Simulation summary

Within r2SCAN+rVV10, BP (space group P63/mmc) is found to have an atomic volume of 16.2 Å3/atom. As measured, BP (F-43m) has a volume of 11.68 Å³/atom (diffraction).
WPb2 (space group P6_222) (+1% biaxial strain in the (0001) plane) was studied in PBEsol, where its atomic volume equals 21.9 Å3/atom.
Lu2AsPO8 (space group I-4m2) (+0.8% biaxial strain in the (100) plane) was studied in PBEsol, where its atomic volume equals 11.9 Å3/atom.
Within PBEsol, GaAlNAs (space group P3m1) (+0.8% biaxial strain in the (0001) plane) is found to have an atomic volume of 16.2 Å3/atom.
Ba2TiTaO6 (space group P4/mmm) was studied in MACE-MPA-0 (machine-learned potential), where its atomic volume equals 13.8 Å3/atom.
NbCrSi (space group P-62m) was studied in PBE, where its atomic volume equals 14.1 Å3/atom.
hexagonal BaTiO3 (space group P63/mmc) (+1% uniaxial strain along [1-100]) was studied in PBE, where its atomic volume equals 13.5 Å3/atom. As measured, unstrained BaTiO3 (P63/mmc) has a volume of 13.21 Å³/atom (296 K, diffraction).
Cd2SeTe (space group P3m1) was studied in PBEsol, where its atomic volume equals 31.2 Å3/atom.
Within PET-OMAD-S (machine-learned potential), W2CrO9 (space group Cmmm) is found to have an atomic volume of 14.2 Å3/atom.
Within rigid-ion Morse (force field), ZrSiGeO6 (space group P2) is found to have an atomic volume of 19.0 Å3/atom.
Within PET-MAD-S 1.6 (machine-learned potential), TiPtSi (space group Pnma) is found to have an atomic volume of 14.8 Å3/atom.
Within PBEsol, HfN (space group P6_3/mmc) (+2.4% uniaxial strain along [0001]) is found to have an atomic volume of 11.5 Å3/atom. When unstrained HfN (Fm-3m) is measured, the volume is 11.53 Å³/atom (diffraction).
Within PBEsol, In6P5As (space group Cm) is found to have an atomic volume of 25.8 Å3/atom.
Hf4Sn2SiGeO16 (space group P-4m2) (+0.8% uniaxial strain along [110]) was studied in SevenNet-l3i5 (machine-learned potential), where its atomic volume equals 12.4 Å3/atom.
In4AlP4Bi (space group Cm) was studied in SevenNet-0 (machine-learned potential), where its atomic volume equals 27.5 Å3/atom.
Within GFN1-xTB (tight binding), Ge5Si3 (space group P3m1) is found to have an atomic volume of 23.3 Å3/atom.